| formula | symmetry | system | method | remark | result | measured |
|---|---|---|---|---|---|---|
| CuCrSe2 | R3m | at 5 GPa | MACE-MPA-0 (machine-learned potential) | - | lowest zone-centre optic mode frequency (negative when imaginary) 80.61 cm⁻¹ | - |
| Rb2LuScS4 | P2/m | - | MACE-MPA-0 (machine-learned potential) | - | atomic volume 25.6 Å3/atom | - |
| Li3YSc2S3Te3 | P31m | -1.6% biaxial strain in the (10-10) plane | HSE06 | - | atomic volume 24.1 Å3/atom | - |
| CoNi2Al | R-3m | - | PBEsol | without LO-TO splitting | highest-frequency Γ mode without LO–TO splitting 361 cm⁻¹ | - |
| NiGe3Se2Te2 | Cm | on the lattice of SnGe3Se2Te2 | PBEsol | - | average nearest-neighbor distance ⟨dNN⟩ 2.546 Å; mean Ni-site bond distance (CN = 6) 2.782 Å | - |
| brannerite-type MnV2O6 | C2/m | - | r²SCAN50 | - | magnetic moment 0.56 μ_B/atom | - |
| MgAg4Zn2Ga | P4/mmm | - | r²SCAN | - | ΔEf -0.05 eV atom⁻¹ | - |
| TiTa4Mo | C2/m | +0.75% uniaxial strain along [100] | EAM (force field) | - | strain energy Es 0.468 meV/atom; uniaxial normal stress (compression negative) 1.146 GPa | - |
| Al2CTe | I-42d | - | MACE-MPA-0 (machine-learned potential) | - | atomic volume 18.8 Å3/atom | - |
| K2ZrRuO6 | Amm2 | - | r²SCAN | - | atomic volume 15.4 Å3/atom | - |
| pyrite-type SiN2 | - | +2% uniaxial strain along [111] | PBEsol | without LO-TO splitting | highest-frequency Γ mode without LO–TO splitting 1012 cm⁻¹ | - |
| MgZn2O3 | I-4m2 | -2.25% biaxial strain in the (110) plane | HSE06 | - | computed band gap Eg 3.16 eV | MgZn2O3 (alloy, P63mc): band gap = 3.99 eV (film, optical transmission) |
| ZrMoZn6 | P4/mmm | - | r²SCAN+rVV10 | - | computed band gap Eg 0.00 eV | - |
| CaInGe | C2/m | - | r²SCAN | - | ΔEf -0.52 eV atom⁻¹ | - |
| MgTi2Mo | P4/mmm | - | PET-OMat-S (machine-learned potential) | - | G_VRH 36.31 GPa; VRH Young's modulus 95.41 GPa; elastic stiffness c11 178.8 GPa; elastic stiffness c12 67.17 GPa; elastic stiffness c13 58.84 GPa; elastic stiffness c33 90.12 GPa | - |
| SnSiGe2 | P-4m2 | -1.5% biaxial strain in the (001) plane | SCAN | - | atomic volume 24.3 Å3/atom | - |